Simulation summary

AlBP<sub>2</sub> (space group P-4m2) by r2SCAN+rVV10 -> volume 15.8 Å³ per atom
hafnium tin oxide HfSnO<sub>4</sub> (space group Cmmm), +1.2% uniaxial deformation along [100] by PBEsol -> volume 12.4 Å³ per atom
InBN<sub>2</sub> (space group P-62m) by LDA -> volume 11.8 Å³ per atom
hexagonal InN by RPBE -> volume 16.9 Å³ per atom [observed: volume = 15.39 Å³/atom (diffraction)]